DFT results

* Be2CdHgTe4 (space group I-4): DFT-r2SCAN (remark: without LO-TO splitting) highest optical phonon frequency at Γ 446 cm-1
* cesium tetrafluoroaluminate (space group P4/mmm, No. 123): BEEF-vdW (remark: without LO-TO splitting) highest optical phonon frequency at Γ 660 cm-1
* SiSH2 (space group Cm, No. 8): DFT (LDA) (remark: without LO-TO splitting) highest optical phonon frequency at Γ 4040 cm-1
* Sn2Ge7Si3 (space group P3m1, No. 156), shear strain of +4.5% between the [1-100] and [11-20] directions: PET-OMat-S (machine-learned potential) (remark: without LO-TO splitting) highest optical phonon frequency at Γ 428 cm-1
* Lu2BiTe (space group R-3m, No. 166): DFT-PBEsol (remark: without LO-TO splitting) highest optical phonon frequency at Γ 142 cm-1
* GaSeBr (space group P2_1/m, No. 11): HSE06+D3 (remark: without LO-TO splitting) highest optical phonon frequency at Γ 333 cm-1
* W4Se5Te3 (space group P3m1), +3% uniaxial strain along [1-100]: r²SCAN+rVV10 (remark: without LO-TO splitting) highest optical phonon frequency at Γ 296 cm-1
* Al5PAs4 (space group I-4m2, No. 119): GFN1-xTB (tight binding) (remark: without LO-TO splitting) highest optical phonon frequency at Γ 411 cm-1
* KLiGeF6 (space group P312): r²SCAN+D3(BJ)-ATM (remark: without LO-TO splitting) highest optical phonon frequency at Γ 614 cm-1
* Zr3AlC (space group Pm-3m, No. 221), at the lattice parameters of Ti3AlC: DFT-HSE06 (remark: without LO-TO splitting) highest optical phonon frequency at Γ 841 cm-1
* YRu2GeSi (space group I4mm, No. 107): PET-OMat-S (machine-learned potential) (remark: without LO-TO splitting) highest optical phonon frequency at Γ 389 cm-1
* wurtzite ZnS (space group P63mc), +6.75% shear strain between [1-100] and [0001]: Stillinger-Weber (force field) (remark: without LO-TO splitting) highest optical phonon frequency at Γ 474 cm-1 [observed: unstrained ZnS (F-43m): highest zone-centre phonon = 277 cm⁻¹ (Raman scattering at room temperature)]